According to HSE06, the (010) surface of GeSi5 [P21/m] (5.8 Å film, hydrogen-capped) has a calculated E_gap of 2.13 eV. According to HSEsol, a BiSc5Se4(0 1 0) slab [Immm, No. 71] (8.3 Å film) has a calculated E_gap of 0.00 eV. According to OFR2, Cu2Sb3 [R-3c] has a calculated E_gap of 0.00 eV. At the HISS level, a SnPb3Se2Te2(0 1 0) slab [Cm, No. 8] (4.4 Å film) shows a calculated E_gap of 1.85 eV. According to HSE06, a (11-20)-cut slab of ZnNiIrSr (about 8 Å thick, with Pt for the outermost Ir) has a calculated E_gap of 0.00 eV. At the HISS level, an AlFeMnMoV(11-20) slab [R3m, No. 160] (8.1 Å film) shows a calculated E_gap of 0.00 eV. At the PBEsol+DMFT level, Pd3Co2 [R-3m, No. 166] shows a calculated E_gap of 0.00 eV. According to HISS, NiNa2KO2 [I4/mmm, No. 139] (remark: doubtful) has a calculated E_gap of 3.56 eV. At the HSE06 level, Zn6AuCu2Ta3 [Cmmm, No. 65] shows a calculated E_gap of 0.00 eV. According to HSE06, ZrGe2O6 [P-31m, No. 162] has a calculated E_gap of 5.36 eV. At the HSE06 level, a MoTi2Sb(1 1 0) slab [P4/mmm, No. 123] (4.8 Å film) shows a calculated E_gap of 0.00 eV. According to HSE12, the (010) surface of TlTaSe3 [Pnma] (3.6 Å film) has a calculated E_gap of 2.02 eV. According to PBEsol, a Cu5Pd2Rh(1 0 0) slab [I4/mmm, No. 139] (5.7 Å film) has a calculated E_gap of 0.00 eV. At the HSEsol+SOC level, IrWNbTa2 [Fmm2, No. 42] shows a calculated E_gap of 0.00 eV. According to r2SCAN, an Al2ZnBa2(0 1 0) slab [Immm, No. 71] (13.7 Å film) has a calculated E_gap of 0.00 eV. According to HSE06, the (100) surface of Co2Cu5 [C2/m] (4.1 Å film) has a calculated E_gap of 0.00 eV. According to HSEsol, an isolated sheet of Pt2MnSe6 [C2/m, No. 12] (1 layer) has a calculated E_gap of 0.81 eV. At the HSE06 level, a Sn4S5(0 0 1) slab [I4/m, No. 87] (11.1 Å film) shows a calculated E_gap of 0.00 eV. At the HSEsol level, a Cd2STe(1 0 0) slab [Pmn21, No. 31] (10.9 Å film) shows a calculated E_gap of 2.18 eV. When MoCaO4 (I41/a) is measured, the band gap is 4.5 eV (tetragonal scheelite, single crystal, optical absorption). At the HISS level, scheelite-type MoCaO4 shows a calculated E_gap of 5.79 eV. According to PBEsol+D3, BaSb2O4 [C2/m, No. 12] has a calculated E_gap of 3.02 eV. At the HSE06+D3 level, InYSeS2 [Cm, No. 8] shows a calculated E_gap of 1.31 eV. According to HSE12, an InRh3(1 0 0) slab [Pmmn, No. 59] (9.0 Å film) has a calculated E_gap of 0.00 eV. According to optB88-vdW, the (010) surface of Fe2Pd6Cu [Fmmm] (10.9 Å film) has a calculated E_gap of 0.00 eV.